When IrRhAl2 in No. 123 (+2% biaxial strain in the (001) plane) is calculated with DFT-LDA (remark: without LO-TO splitting), the top zone-centre optical mode is 425 1/cm.

We ran GFN1-xTB (tight binding) on Al2GaAs3 in I-4m2 (+2% biaxial strain in the (110) plane) (remark: without LO-TO splitting) and found that its top zone-centre optical mode is 347 1/cm.

When ordered Si0.5Sn0.5 in No. 51 is calculated with SCAN (remark: without LO-TO splitting), the top zone-centre optical mode is 417 1/cm.

We ran GGA-PBE on YIn2AlN4 in No. 139 (at 2 GPa) (remark: without LO-TO splitting) and found that its top zone-centre optical mode is 585 1/cm.

We ran GGA-PBE on L21 NbFe2Al (remark: without LO-TO splitting) and found that its top zone-centre optical mode is 333 1/cm.

When HfZr2CN2 in No. 164 is calculated with PET-OMat-S (machine-learned potential) (remark: without LO-TO splitting), the top zone-centre optical mode is 589 1/cm.

We ran PET-OMat-S (machine-learned potential) on MnFeCoNi5 in Pmm2 (remark: without LO-TO splitting) and found that its top zone-centre optical mode is 282 1/cm.

We ran GGA-PBEsol on InGaSb2 in P3m1 (-3% biaxial strain in the (10-10) plane, other dimensions held) (remark: without LO-TO splitting) and found that its top zone-centre optical mode is 220 1/cm.

We ran GGA-PBEsol on B2 NiAl in Pm-3m (remark: without LO-TO splitting) and found that its top zone-centre optical mode is 303 1/cm.

We ran Stillinger-Weber (force field) on coloradoite (HgTe) (-1.6% uniaxial strain along [110]) (remark: without LO-TO splitting) and found that its top zone-centre optical mode is 172 1/cm. In the lab, HgTe (zinc blende, F-43m) shows a highest zone-centre phonon of 116 cm⁻¹ (film, 1.5 K, resonant Raman scattering).

When ordered Si0.5Ge0.125Sn0.375 in No. 160 is calculated with GFN1-xTB (tight binding) (remark: without LO-TO splitting), the top zone-centre optical mode is 382 1/cm.

We ran PET-MAD-S 1.6 (machine-learned potential) on HfNb2MoN4 in No. 8 (remark: without LO-TO splitting) and found that its top zone-centre optical mode is 662 1/cm.

We ran PBE+D3(BJ) on ordered WS1.5Se0.5 in No. 164 (remark: without LO-TO splitting) and found that its top zone-centre optical mode is 433 1/cm.

We ran GGA-PBEsol on ScGaGeSiO7 in No. 1 (-3% biaxial strain in the (001) plane, other dimensions held) (remark: without LO-TO splitting) and found that its top zone-centre optical mode is 1073 1/cm.

When Cd2Hg2S3Se in No. 156 (+2% biaxial strain in the (10-10) plane) is calculated with r²SCAN (remark: without LO-TO splitting), the top zone-centre optical mode is 279 1/cm.

We ran PET-MAD-S 1.6 (machine-learned potential) on ordered InP0.5As0.5 in No. 122 (remark: without LO-TO splitting) and found that its top zone-centre optical mode is 314 1/cm.